Computed values

MnFeCo in I4mm by DFT (PBE) (remark: doubtful: the cells may be in different spin or electronic states, so their differences needn't come from the stated change) => average volume per atom 10.9 Å³/atom
Zn4S2TeSe in P-4m2, 1 + 1 superlattice by Stillinger-Weber (force field) => average volume per atom 23.0 Å³/atom
orthorhombic PbTlI3 in #63 by r2SCAN meta-GGA => average volume per atom 42.3 Å³/atom; vs observed: volume = 40.81 Å³/atom (diffraction)
tetragonal ordered Hf0.75Ti0.25 in #123 by DFT (PBE) => average volume per atom 21.2 Å³/atom